Task: estimate the optPBE-vdW result for Ga<sub>2</sub>BNP<sub>2</sub> (space group Cm).
Answer: electron effective mass 0.36 m0

Task: estimate the PET-OMAD-S+D3(BJ) (machine-learned potential) result for YSc<sub>4</sub>AlN<sub>6</sub> (space group Pmmm).
Answer: mean atomic volume 11.0 Å3/atom

Task: estimate the vdW-DF2 result for CuRh<sub>2</sub> (space group P-3m1).
Answer: N(E) within ~0.2 eV of E<sub>F</sub> 1.480 states/eV per atom and mean Fermi velocity ⟨v<sub>F</sub>⟩ 3.197 10⁵ m/s

Task: estimate the MACE-MPA-0 (machine-learned potential) result for Ta<sub>2</sub>WSiC<sub>4</sub> (space group P3m1) ((0001) plane strained biaxially by +0.8%) (remark: without LO-TO splitting).
Answer: highest-frequency Γ mode without LO–TO splitting 584 cm⁻¹

Task: estimate the LDA result for ordered Zn<sub>0.25</sub>Hg<sub>0.75</sub>S (space group Amm2).
Answer: mean atomic volume 22.9 Å3/atom

Task: estimate the PBEsol result for AlB<sub>3</sub>As<sub>4</sub> (space group R3m).
Answer: min. optical phonon freq. at Γ (imag. as negative) 66.93 cm⁻¹

Task: estimate the PBEsol+DMFT result for V2NAs (space group P63/mmc).
Answer: largest paramagnetic-state d-shell local moment at long times 0.321 Bohr magnetons, max. instantaneous d moment 1.847 Bohr magnetons and quasiparticle mass enhancement 1.383

Task: estimate the PET-OMat-S (machine-learned potential) result for ordered Sn<sub>0.25</sub>Si<sub>0.75</sub> (space group P3m1) (uniaxially strained by -1% along [0001]).
Answer: lattice thermal conductivity (κ<sub>xx</sub> + κ<sub>yy</sub> + κ<sub>zz</sub>)/3 at 300 K 38.84 W/m·K, κ<sub>L</sub> (⊥ c, 300 K) 44.90 W/m·K, phonon thermal conductivity along the c-axis at 300 K 26.73 W/m·K and average lattice thermal conductivity of the isotopically pure crystal at 300 K 42.87 W/m·K

Task: estimate the HISS result for Cd<sub>2</sub>Pb<sub>2</sub>SnS<sub>5</sub> (space group R3m).
Answer: calculated direct band gap 1.358 eV and hole effective mass (harmonic mean over directions) 0.654 m0

Task: estimate the optB86b-vdW result for BaMn<sub>2</sub>Sn<sub>2</sub> (space group I4/mmm) (+2.25% shear, axes [100] and [001]).
Answer: calculated band-gap energy 0.00 eV

Q: What does r2SCAN give for palmierite-type Ba<sub>3</sub>Nb<sub>2</sub>O<sub>8</sub>?
A: The min. optical phonon freq. at Γ (imag. as negative) is -48.76 cm⁻¹.

Q: What does WC give for NbAg<sub>4</sub> (space group I4/m) (-3% equibiaxial strain in (001), other strain components zero)?
A: The N(E) within ~0.2 eV of E<sub>F</sub> is 0.880 states/eV per atom.

Q: What does r2SCAN give for TlCoF6 (space group R-3)?
A: The c is 14.23 Å, the crystal density is 5.832 g/cm^3 and the mean nearest-neighbour distance is 1.941 Å.

Q: What does PBEsol give for TaVNi<sub>6</sub> (space group Cmmm) (+3% axial strain along [100] at fixed cross-section)?
A: The N(E) within ~0.2 eV of E<sub>F</sub> is 0.572 states/eV per atom, the E(ε) − E(0) is 12.29 meV atom⁻¹ and the uniaxial stress (+ tensile, − compressive) is 11.09 GPa.

Q: What does HSE12s give for Sc<sub>3</sub>GaO (space group P6<sub>3</sub>/mmc)?
A: The N(E) within ~0.2 eV of E<sub>F</sub> is 0.864 states/eV per atom.

Q: What does HSE06 give for TaPt (space group P4/mmm)?
A: The elastic stiffness constant C<sub>13</sub> is 171.6 GPa, the elastic stiffness constant C<sub>33</sub> is 487.3 GPa, the elastic stiffness constant C<sub>44</sub> is 168.2 GPa, the Poisson's ratio (Hill) is 0.286, the polycrystalline longitudinal elastic wave velocity v<sub>l</sub> is 4.802 km s⁻¹ and the isotropic aggregate V<sub>S</sub> is 2.629 km s⁻¹.

Q: What does HSE12s+SOC give for LiAu2Si (space group Fm-3m)?
A: The min. optical phonon freq. at Γ (imag. as negative) is 72.17 cm⁻¹.

Q: What does WC give for YCuOS (space group P4/nmm) (at 5 GPa)?
A: The calculated direct band gap is 1.963 eV.

Task: estimate the rVV10 result for WNi<sub>3</sub>Pd (space group Cm) (remark: doubtful: it includes the strain energy of another functional's geometry).
Answer: energy of mixing ΔE<sub>mix</sub> (reference states: WPd<sub>4</sub> and WNi<sub>4</sub>, both in space group I4/m) 38.91 meV atom⁻¹

Q: What does PBEsol give for WPd<sub>2</sub> (space group Immm) ((001) plane strained biaxially by +1%)?
A: The N(E) within ~0.2 eV of E<sub>F</sub> is 0.574 states/eV per atom, the mean Fermi velocity ⟨v<sub>F</sub>⟩ is 4.988 10⁵ m/s, the E(ε) − E(0) is 4.745 meV atom⁻¹ and the mean biaxial stress (tension positive) is 5.123 GPa.

Q: What does SG4 give for LaNi<sub>4</sub>Si (space group Cmmm)?
A: The N(E) within ~0.2 eV of E<sub>F</sub> is 0.623 states/eV per atom.

In the lab, unstrained BaCu2S2 (α, Pnma) shows a band gap of 2.3 eV.
Task: estimate the TASK result for BaCu<sub>2</sub>S<sub>2</sub> (space group I4<sub>1</sub>/amd) ((001) plane strained biaxially by -1%).
Answer: calculated direct band gap 2.462 eV

Experimentally, Al0.75Ga0.25N (alloy, wurtzite, P63mc) has a band gap of 5.25 eV (film, 300 K, deep-UV photoluminescence).
Q: What does HSE06 give for GaAl3N4 (space group Pm)?
A: The calculated direct band gap is 4.957 eV.

Q: What does PBEsol give for ordered Sn<sub>0.125</sub>Si<sub>0.875</sub> (space group I-42m) (under 1 GPa) (remark: without LO-TO splitting)?
A: The highest-frequency Γ mode without LO–TO splitting is 506 cm⁻¹.

Q: What does DD-RSH-CAM+SOC give for Cs<sub>4</sub>BeP<sub>2</sub> (space group R-3m)?
A: The calculated direct band gap is 2.580 eV.

Task: estimate the PBEsol result for CaPdAg<sub>4</sub> (space group F-43m) (remark: without LO-TO splitting).
Answer: highest-frequency Γ mode without LO–TO splitting 269 cm⁻¹

Task: estimate the PBEsol+DMFT result for Ti<sub>3</sub>Te (space group Pm-3m).
Answer: largest paramagnetic-state d-shell local moment at long times 0.312 Bohr magnetons, max. instantaneous d moment 1.675 Bohr magnetons and quasiparticle mass enhancement 1.345

Task: estimate the SevenNet-0 (machine-learned potential) result for ordered Cd<sub>0.8</sub>Zn<sub>0.2</sub>S (space group I-4m2).
Answer: mean atomic volume 25.0 Å3/atom

Q: What does GW (G0W0 from r²SCAN) give for MgC<sub>2</sub> (space group P4<sub>2</sub>/mnm)?
A: The calculated band-gap energy is 4.55 eV.

Q: What does PBEsol+D3(BJ) give for BaSrMgAs<sub>2</sub> (space group Cm)?
A: The calculated band-gap energy is 0.88 eV.

Task: estimate the r²SCAN+SOC result for Ta<sub>8</sub>AlGaGe<sub>2</sub> (space group P422) ((001) plane strained biaxially by -1.2%).
Answer: N(E) within ~0.4 eV of E<sub>F</sub> 0.516 states/eV per atom, E(ε) − E(0) 6.200 meV atom⁻¹ and mean biaxial stress (tension positive) -4.624 GPa

Q: What does PBEsol+SOC give for SrZrSb (space group I4/mmm)?
A: The N(E) within ~0.2 eV of E<sub>F</sub> is 0.987 states/eV per atom.